First-principles data

When L12 PdCu3 in Pm-3m (on the lattice of AuCu3) is calculated with EAM (force field), the Voigt–Reuss–Hill shear modulus is 22.68 GPa, the E_VRH is 63.73 GPa, the elastic stiffness coefficient c11 is 122.7 GPa, the elastic stiffness coefficient c12 is 106.0 GPa, the elastic stiffness coefficient c44 is 43.17 GPa and the Poisson's ratio (Voigt–Reuss–Hill average) is 0.405.

When SSeSi in P3m1, no. 156 is calculated with PET-OMat-S+D3(BJ) (machine-learned potential), the Voigt–Reuss–Hill shear modulus is 22.97 GPa, the E_VRH is 59.03 GPa, the elastic stiffness coefficient c11 is 158.4 GPa, the elastic stiffness coefficient c12 is 42.45 GPa, the elastic stiffness coefficient c13 is 20.25 GPa and the elastic stiffness coefficient c33 is 36.63 GPa.

We ran CHGNet 0.3.0 (machine-learned potential) on cubic Laves phase Al2La in Fd-3m, no. 227 and found that its Voigt–Reuss–Hill shear modulus is 11.81 GPa, its E_VRH is 33.35 GPa, its elastic stiffness coefficient c11 is 83.14 GPa, its elastic stiffness coefficient c12 is 52.59 GPa, its elastic stiffness coefficient c44 is 9.94 GPa and its Poisson's ratio (Voigt–Reuss–Hill average) is 0.411. Experimentally, it has a C11 of 144 GPa.

We ran LDA on trigonal Te in P3_221, no. 154 (remark: doubtful) and found that its Voigt–Reuss–Hill shear modulus is 26.34 GPa, its E_VRH is 65.21 GPa, its elastic stiffness coefficient c11 is 61.50 GPa, its elastic stiffness coefficient c12 is 15.05 GPa, its elastic stiffness coefficient c13 is 37.96 GPa and its elastic stiffness coefficient c33 is 97.54 GPa. Measurements on it find a shear modulus of 16.7 GPa (polycrystal, 298 K), a Young's modulus of 41 GPa, a C11 of 34.4 GPa (trigonal, single crystal, 298 K), a C12 of 8 GPa, a C13 of 24.5 GPa (single crystal) and a C33 of 72.2 GPa (trigonal, adiabatic).

When InN7Sc6 in R-3m, no. 166 is calculated with SevenNet-0 (machine-learned potential), the Voigt–Reuss–Hill shear modulus is 91.81 GPa, the E_VRH is 234.3 GPa, the elastic stiffness coefficient c11 is 312.0 GPa, the elastic stiffness coefficient c12 is 117.9 GPa, the elastic stiffness coefficient c13 is 101.6 GPa and the elastic stiffness coefficient c33 is 303.8 GPa.

We ran PET-OMAD-S (machine-learned potential) on Li2PbAl in P4/mmm and found that its Voigt–Reuss–Hill shear modulus is 18.43 GPa, its E_VRH is 47.08 GPa, its elastic stiffness coefficient c11 is 68.10 GPa, its elastic stiffness coefficient c12 is 6.29 GPa, its elastic stiffness coefficient c13 is 29.23 GPa and its elastic stiffness coefficient c33 is 52.76 GPa.

When AsIn4P3 in R-3m, no. 166 is calculated with GFN1-xTB (tight binding), the Voigt–Reuss–Hill shear modulus is 46.17 GPa, the E_VRH is 119.6 GPa, the elastic stiffness coefficient c11 is 159.7 GPa, the elastic stiffness coefficient c12 is 48.88 GPa, the elastic stiffness coefficient c13 is 83.54 GPa and the elastic stiffness coefficient c33 is 124.0 GPa.

We ran MACE-MPA-0 (machine-learned potential) on Li8SrMgB4O12 in P2/m and found that its Voigt–Reuss–Hill shear modulus is 34.54 GPa, its E_VRH is 89.99 GPa, its Poisson's ratio (Voigt–Reuss–Hill average) is 0.302, its vL (polycrystal) is 6.972 km/s, its isotropic aggregate VS is 3.711 km/s and its Debye temperature derived from elastic moduli is 568.2 K.

When Ag3Au3Sn2 in Pmm2, no. 25 is calculated with MACE-MPA-0 (machine-learned potential), the Voigt–Reuss–Hill shear modulus is 12.84 GPa, the E_VRH is 36.47 GPa, the Poisson's ratio (Voigt–Reuss–Hill average) is 0.420, the vL (polycrystal) is 2.755 km/s, the isotropic aggregate VS is 1.025 km/s and the Debye temperature derived from elastic moduli is 128.6 K.

When NbAs in I41md is calculated with PBEsol, the Voigt–Reuss–Hill shear modulus is 95.37 GPa, the E_VRH is 242.6 GPa, the elastic stiffness coefficient c11 is 290.8 GPa, the elastic stiffness coefficient c12 is 154.8 GPa, the elastic stiffness coefficient c13 is 122.1 GPa and the elastic stiffness coefficient c33 is 235.3 GPa.

We ran PBE+D3(BJ) on SSeSn in P3m1, no. 156 (lattice parameters set to ZrSSe values) and found that its Voigt–Reuss–Hill shear modulus is 24.27 GPa, its E_VRH is 61.52 GPa, its elastic stiffness coefficient c11 is 130.2 GPa, its elastic stiffness coefficient c12 is 38.09 GPa and its elastic stiffness coefficient c13 is 20.46 GPa.

We ran PET-OMAD-S (machine-learned potential) on AgAs2In3Se2 in P-4m2, no. 115 and found that its Voigt–Reuss–Hill shear modulus is 19.25 GPa, its E_VRH is 51.46 GPa, its elastic stiffness coefficient c11 is 84.61 GPa, its elastic stiffness coefficient c12 is 29.48 GPa, its elastic stiffness coefficient c13 is 44.12 GPa and its elastic stiffness coefficient c33 is 66.92 GPa.